Calculated properties

At the r²SCANh level, pyrite-type MnTe2 (Pa-3) shows a volume of 28.4 Å³/atom. When it is measured, the volume is 27.89 Å³/atom (diffraction).